- Ba3Bi2 (P-3m1): r2SCAN meta-GGA lowest optical phonon at the zone centre (negative if imaginary) 49.51 cm⁻¹
- C40 VSi2 (P6222): r2SCAN+rVV10 volume 12 Å³/atom; vs experimental value: volume 12.82 Å³/atom (diffraction)